Simulation summary

[PET-OMAD-S+D3(BJ) (machine-learned potential)] triclinic C6H12O2 in P-1: volume = 8 Å³ per atom; vs experimental value: volume = 8.85 Å³/atom (150 K, diffraction)